With HSE06, we obtain for ordered Mg0.4Cd0.6S (space group I-4m2) a calculated minimum vertical band gap of 2.904 eV. Calculations on magnesium titanium oxide (MgTi3O6) (space group R-3) with HISS yield a calculated minimum vertical band gap of 1.712 eV. Calculations on a two-dimensional structure of Hf3 S3 Se5 Ti1 (space group Pm) (2 layers thick) with HSE06+D3(BJ) yield a calculated minimum vertical band gap of 0.962 eV and a hole conductivity effective mass (directional harmonic mean) of 0.193 m₀. Calculations on the (110) surface of lautite (CuAsS) (space group Pnma) (5.3 Å thick film) with PBEsol yield a calculated minimum vertical band gap of 0.631 eV. With HISS, we obtain for the (010) surface of orthorhombic-I ZrO2 (space group Pbca) (15.1 Å thick film) a calculated minimum vertical band gap of 5.964 eV. In the lab, bulk ZrO2 (monoclinic, P21/c) shows a smallest direct gap of 5.3 eV (electron energy loss spectroscopy). With HSE06, we obtain for rubidium cadmium tin telluride (Rb2CdSnTe4) (space group I-42m) a calculated minimum vertical band gap of 1.956 eV. With HSE06, we obtain for the (010) surface of Bi3 Sb1 Te6 (space group P2_1/m) (8.6 Å thick film) a calculated minimum vertical band gap of 1.359 eV. With r2SCAN+rVV10, we obtain for the (11-20) surface of LaPbSbO6 (space group P312) (5.5 Å film) a calculated minimum vertical band gap of 2.093 eV.